Simulation summary

zinc-blende SiC, +4.5% axial strain in the [111] direction by vdW-DF-cx -> volume 11.0 Å³/atom; vs measured: unstrained SiC (F-43m): volume = 10.35 Å³/atom (diffraction)